First-principles data

We ran LDA on hexagonal NbLiO$_{2}$ (P6$_{3}$/mmc) (uniaxial [0001] strain of -3.6%, laterally clamped) and found that its mean electron mass is 1.51 m_e. We ran PBE+D3(BJ) on CsO3Cl (R3m) (+1.5% biaxial strain in the (11-20) plane, other dimensions held) and found that its calculated smallest direct gap is 5.014 eV. We ran AM05 on monoclinic Cs$_{2}$PNO$_{6}$ (Pm) and found that its volume is 23 Å³/atom. We ran SCAN on cubic AlSb (F$\bar{4}$3m) and found that its volume is 29 Å³/atom. Experimentally, it has a volume of 28.86 Å³/atom (diffraction). When rhombohedral ordered Cd$_{0.8}$Hg$_{0.2}$Te (R3m) is calculated with PBEsol, the lattice constant a is 4.598 Å, the lattice constant c is 56.20 Å, the density is 6.236 g/cm³, the mean distance to the nearest neighbour is 2.813 Å, the shortest distance from Cd to its first shell of neighbours is 2.811 Å and the longest distance from Cd to its first shell of neighbours is 2.815 Å. We ran PBEsol on tetrataenite (NiFe) (uniaxial strain ∥ [110]: -3%) and found that its density of states within about 0.2 eV of the Fermi level is 0.636 states/eV per atom, its mean Fermi velocity is 4.495 10⁵ m/s, its spin polarisation near the Fermi level is -24.59 %, its largest spin moment on one atom is 2.499 μB, its energy relative to the unstrained cell is 3.711 meV/atom and its uniaxial stress, positive in tension is -3.646 GPa. Experiment gives unstrained Fe0.5Ni0.5 (alloy, Fm-3m) an ordered moment of 2.54 μB (single crystal, for Fe, 300 K, disordered, neutron scattering). We ran PBEsol on rhombohedral Hf$_{2}$CN (R$\bar{3}$m) and found that its density of states within about 0.2 eV of the Fermi level is 0.223 states/eV per atom and its mean Fermi velocity is 9.038 10⁵ m/s. When CoNi3Si8 (R-3m) (+1% biaxial strain in the (0001) plane, other dimensions held) is calculated with PBE, the mean distance to the nearest neighbour is 2.335 Å, the shortest distance from Si to its first shell of neighbours is 2.294 Å and the longest distance from Si to its first shell of neighbours is 2.726 Å. We ran PET-OMAD-S+D3(BJ) (machine-learned potential) on tetragonal ordered InAs$_{0.5}$Sb$_{0.5}$ (P$\bar{4}$m2) and found that its bulk modulus is 52 GPa. When tetragonal PaYO$_{4}$ (I4$_{1}$/amd) is calculated with r2SCAN, the static permittivity is 22. We ran PBE+SOC on a two-dimensional structure of GeS$_{2}$ and found that its mean electron mass is 0.30 m_e. When rhombohedral Pt$_{3}$PbCaO$_{8}$ (R3m) (uniaxial strain ∥ [11$\bar{2}$0]: -1.5%) is calculated with LDA, the volume is 13 Å³/atom.